PET-MAD-S 1.6 (machine-learned potential) run on rhombohedral HfSiC2 (R3m, rhombohedral) finished: average volume per atom = 13 Å³ per atom
EAM (force field) run on L12 Au3Pt finished: θ_D from elastic constants = 94.43 K
DFT (r2SCAN) run on orthorhombic Ga3PAs2 (Imm2, orthorhombic), (010)-oriented surface, 17.8-Å-thick slab finished: E_vac − E_VBM = 5.2 eV
DFT (LDA) run on MgAg (Pm-3m), (110) surface, 11.4 Å film finished: workfunction = 4.3 eV
PBE+D3(BJ) run on rhombohedral ordered In0.5Ga0.5S (R3m, rhombohedral), 2D sheet, 3-layer stack finished: cleavage energy E_cl = 0.3 J/m²
DFT-PBEsol run on tetragonal PbSiGe2 (P-4m2, tetragonal), point defect Bi_Ge, 1 in every 16 substituted finished: lattice parameter a = 4.186 Å, cell parameter along the c axis = 6.049 Å, average of the 4 shortest interatomic distances from the doping site = 2.831 Å, change in average atomic volume = 2.449 %
PET-MAD-S 1.6 (machine-learned potential) run on bcc Mo finished: average volume per atom = 16 Å³ per atom; vs experimental value: volume 15.57 Å³/atom (diffraction)
DFT (r2SCAN) run on monoclinic Si6C3SnGe2 (Cm, monoclinic) finished: calculated E_gap = 0.0 eV
DFT-PBE run on monoclinic Hg2As3I (C2/c, monoclinic) (remark: doubtful) finished: mean electronic dielectric constant ε_∞ = 16.33, directionally averaged long-wavelength refractive index = 4.041
DFT-PBE run on orthorhombic AlNaK2As2 (Ibam, orthorhombic) finished: average volume per atom = 28 Å³ per atom
PBE+D3(BJ) run on monoclinic ZrHf2S6 (C2/m, monoclinic), 2D sheet, 2-layer stack finished: E_vac − E_VBM = 6.3 eV
DFT-PBE run on ordered Sn0.25Ge0.75S, 2D sheet finished: avg. NN distance r_NN = 2.445 Å, distance between the outermost atomic planes = 2.757 Å, lattice parameter a = 7.583 Å, cell length b = 8.749 Å, mean interatomic distance between germanium and its 3 nearest neighbouring atoms = 2.465 Å, mean interatomic distance between tin and its 3 nearest neighbouring atoms = 2.672 Å
SCAN run on willemite-II Si3N4 (I-43d, cubic), point defect Ga_Si, 1 in every 12 substituted (remark: doubtful: it includes the strain energy of another functional's geometry) finished: substitution energy = 3.3 eV
DFT-PBEsol run on SrCuP (P63/mmc), neutral Sr vacancy, 24-atom cell finished: electronic DOS in a window of about ±0.4 eV centered on the Fermi energy = 0.214 states/eV per atom
SevenNet-l3i5 (machine-learned potential) run on rock salt NaBr (Fm-3m, cubic), neutral point defect O_i, in the sodium-rich limit, using a cell of 32 atoms finished: formation enthalpy = 0.9 eV
PBE+D3 run on monoclinic GaIn5Se6 (Cm, monoclinic) finished: orientationally averaged effective hole mass (harmonic average) = 0.114 mₑ